FeB-type HfSi [Pnma]
functional: LDA
lattice constant a: 6.783 Å
lattice constant b: 3.732 Å
lattice constant c: 5.170 Å
density: 10.48 g/cm³
mean distance to the nearest neighbour: 2.552 Å
shortest distance between two atoms: 2.437 Å
measured: a = 6.889, b = 3.772, c = 5.223 Å (diffraction, on the paper's own axes), density = 10.27 g/cm³ (FeB type)

Pb3Se2Te [P-3m1], Ga substituting for Pb (next to 3 Se and 3 Te), under -1.5% of biaxial strain in the (0001) plane ({111} on the underlying cubic axes), 8.33% Ga
functional: PBEsol
lattice constant a: 4.324 Å
lattice constant c: 10.80 Å
mean distance from the doped site to its 6 nearest neighbours: 2.990 Å
change in volume per atom: -1.407 %

hexagonal CsNiCl3 (cesium nickel chloride) [P63/mmc]
functional: r2SCAN
lattice constant a: 7.222 Å
lattice constant c: 5.931 Å
measured: a = 7.18, c = 5.93 Å (smaller two-molecule cell, electron diffraction)

GaAlN2, (11-20) film, about 8 Å thick
functional: PBE
lattice constant a: 5.143 Å
lattice constant b: 5.493 Å
mean distance to the nearest neighbour: 1.871 Å
height between the outermost atoms: 6.463 Å

hexagonal Ba2Ag2CS [P-6m2]
functional: PBEsol
lattice constant a: 4.262 Å
lattice constant c: 8.785 Å
density: 6.422 g/cm³
mean distance to the nearest neighbour: 2.676 Å
shortest distance between two atoms: 2.461 Å

rhombohedral Pb2SSe [R-3m], Cl_S, 1 in 7
functional: PBE
lattice constant a: 4.334 Å
lattice constant c: 21.31 Å
mean distance from the doped site to its 6 nearest neighbours: 3.189 Å
change in volume per atom: 1.248 %

orthorhombic PtGe2 (platinum digermanide) [Pnnm], under +1% of biaxial strain in the (100) plane
functional: PBE
lattice constant a: 5.768 Å
lattice constant b: 6.344 Å
lattice constant c: 3.009 Å
measured: PtGe2 (Pnnm): a = 5.779, b = 6.197, c = 2.914 Å (diffraction, on the paper's own axes)

In2Al3AsSb4 [R3m]
functional: PBE
lattice constant a: 4.450 Å
lattice constant c: 54.68 Å
density: 4.636 g/cm³
mean distance to the nearest neighbour: 2.695 Å
shortest distance between two atoms: 2.649 Å

monoclinic TiNbAl6 [C2/m], Zn_Al (next to 8 Al, 1 Nb and 3 Ti), 8.33% Zn
functional: PBEsol
lattice constant a: 9.406 Å
lattice constant b: 3.797 Å
lattice constant c: 7.610 Å
mean distance from the doped site to its 12 nearest neighbours: 2.792 Å
change in volume per atom: -0.512 %

L12 PtNi3 [Pm-3m]
functional: PBEsol
lattice constant a: 3.599 Å
density: 13.22 g/cm³
mean distance to the nearest neighbour: 2.545 Å
shortest distance between two atoms: 2.545 Å
measured: a = 3.67 Å (cP4)

monoclinic ZrSe3 (zirconium triselenide) [P21/m]
functional: r2SCAN+D3(BJ)
lattice constant a: 5.426 Å
lattice constant b: 3.759 Å
lattice constant c: 9.476 Å
density: 5.687 g/cm³
mean distance to the nearest neighbour: 2.540 Å
β of the conventional cell: 97.46 °
measured: a = 5.411, b = 3.749, c = 9.44 Å (on the paper's own axes)

monoclinic Mo2ReS5Se [Cm]
functional: PBE+D3(BJ)
lattice constant a: 15.20 Å
lattice constant b: 3.148 Å
lattice constant c: 7.080 Å
density: 6.556 g/cm³
mean distance to the nearest neighbour: 2.407 Å
β of the conventional cell: 112.6 °